Ta4S9Br8 (I4mm): theory against experiment

Volume. Calculations give 27.01 Å³/atom with r2SCAN+rVV10. Experiment gives 27.03 Å³/atom (295 K, diffraction).